We ran MACE-MPA-0 (machine-learned potential) on NiAu (P-6m2, hexagonal) and found that its average volume per atom is 14.8 Å3/atom.

When HfZr (P-6m2, hexagonal) is calculated with DFT-PBE, the average volume per atom is 23.0 Å3/atom.

When Si2Bi2O (I4/mmm) (at 3 GPa) is calculated with DFT-PBE, the average volume per atom is 28.6 Å3/atom.

When NiCuSn8 (C222) is calculated with DFT-r2SCAN, the average volume per atom is 23.3 Å3/atom.

We ran DFT-PBEsol on NaCl-type thulium mononitride (remark: not the ground state) and found that its average volume per atom is 13.4 Å3/atom. Experiment gives it a volume of 13.90 Å³/atom (diffraction).

We ran DFT-PBE on InGa2As3 (I-4m2, tetragonal) (-1.2% biaxial strain in the (001) plane) and found that its average volume per atom is 25.4 Å3/atom.

We ran PBEsol+U on Cu2GeO4 (I-42m, tetragonal) and found that its average volume per atom is 11.4 Å3/atom.

We ran DFT-PBEsol on GeSi3 (Fmm2, orthorhombic) and found that its average volume per atom is 22.3 Å3/atom.

When t-tellurium is calculated with SCAN, the average volume per atom is 33.7 Å3/atom. Experimentally, it has a volume of 34.00 Å³/atom (diffraction).

We ran DFT-PBEsol on InGaAlSb3 (P1) (Cm order) and found that its average volume per atom is 30.7 Å3/atom.

We ran MACE-MPA-0 (machine-learned potential) on LiErSe2 (R-3m, rhombohedral) and found that its average volume per atom is 23.0 Å3/atom.

When AgInAsCl (P3m1, trigonal) (+1% biaxial strain in the (0001) plane) is calculated with DFT-r2SCAN, the average volume per atom is 28.4 Å3/atom.

When TaW2MoS8 (Pmm2) (+0.8% uniaxial strain along [100]) is calculated with PBE+D3(BJ), the average volume per atom is 17.7 Å3/atom.

When hcp elemental manganese (P63/mmc, hexagonal) is calculated with DFT-PBEsol, the average volume per atom is 10.3 Å3/atom. In the lab, Mn (I-43m) shows a volume of 12.21 Å³/atom (298 K, diffraction).

We ran rev-vdW-DF2 on 1T-molybdenum(IV) telluride and found that its average volume per atom is 25.7 Å3/atom. When MoTe2 (P63/mmc) is measured, the volume is 24.96 Å³/atom (diffraction).

We ran DFT-PBE on γ-Ge3N4 (Fd-3m) and found that its average volume per atom is 10.3 Å3/atom.